First-principles data

When the (010) surface of TiMo (Cmmm) (11.7 Å film) is calculated with r2SCAN+SOC, the work function is 4.68 eV. We ran PBEsol on the (110) surface of TaHfC2 (P4/mmm, No. 123) (4.5 Å film) and found that its work function is 3.22 eV. When the (110) surface of NbTaC2 (P4/mmm, No. 123) (6.7 Å film) is calculated with r2SCAN, the work function is 3.40 eV. We ran MS2 on the (11-20) surface of Pb5S4Se (R-3m) (6.3 Å film) and found that its work function is 4.25 eV. We ran r2SCAN on the (110) surface of TiHf3C2N2 (P4mm, No. 99) (6.8 Å film) and found that its work function is 2.95 eV. When the (11-20) surface of PbTaS2 (P6_3/mmc, No. 194) (6.8 Å film) is calculated with PBEsol, the work function is 4.06 eV. When the (001) surface of pyrite-type PdSe2 (6.3 Å film) is calculated with rev-vdW-DF2, the work function is 5.27 eV. In the lab, PdSe2 (puckered pentagonal layered, Pbca) shows a work function of 4.88 eV (film, 20 layers, Kelvin probe force microscopy). We ran PBEsol on the (11-20) surface of RhCo (R-3m) (6.5 Å film) and found that its work function is 4.56 eV. When the (10-10) surface of anti-NiAs-type NbN (5.2 Å film) is calculated with PBEsol, the work function is 3.65 eV. Experimentally, NbN (phase not stated) has a work function of 3.92 eV. When the (100) surface of CuAg2Co (Ama2, No. 40) (4.3 Å film) is calculated with PBEsol, the work function is 4.71 eV. We ran r2SCAN on Bi at the Nb position (Bi_Nb) in a sheet of WNbSe4 (16.7% Bi) and found that its work function is 5.47 eV. When the (001) surface of orthorhombic NiGe (Pnma) (5.7 Å film) is calculated with PBEsol, the work function is 4.39 eV. We ran PBEsol on a (100) slab of FeCeSi (about 8 Å thick (on the ordered crystal's own axes), with Al for the outermost Si) and found that its work function is 3.55 eV. We ran LDA on the (11-20) surface of CoIr (R-3m, No. 166) (9.2 Å film) and found that its work function is 5.16 eV. When the (010) surface of IrTiSi2 (P2_1/m, No. 11) (6.0 Å film) is calculated with PBEsol, the work function is 4.71 eV. When the (10-10) surface of AlCrTiC (P-3m1, No. 164) (5.1 Å film) is calculated with r2SCAN (remark: doubtful), the work function is 4.39 eV. When a (001) slab of CoIrSi2 (about 9 Å thick) is calculated with PBE, the work function is 4.69 eV. When the (10-10) surface of MgCdO2 (R-3m, No. 166) (4.5 Å film) is calculated with PBEsol, the work function is 4.71 eV. We ran r2SCAN on the (010) surface of Sn8AuPt (C222, No. 21) (17.6 Å film) and found that its work function is 4.14 eV. We ran PBE on the (10-10) surface of ZrHf (R-3m, No. 166) (6.4 Å film) and found that its work function is 3.68 eV. When the (010) surface of BaSb2 (C2/m, No. 12) (10.3 Å film) is calculated with PBE, the work function is 3.35 eV. We ran WC on the (100) surface of CaCoNiAs2 (I-4m2) (6.0 Å film) and found that its work function is 3.70 eV. We ran PBEsol on the (110) surface of CaF2-type NiSi2 (5.7 Å film) and found that its work function is 5.05 eV. Experimentally, NiSi2 (Fm-3m) has a work function of 5.03 eV. We ran PBE on a sheet of NbWTeS3 (remark: doubtful) and found that its work function is 4.79 eV.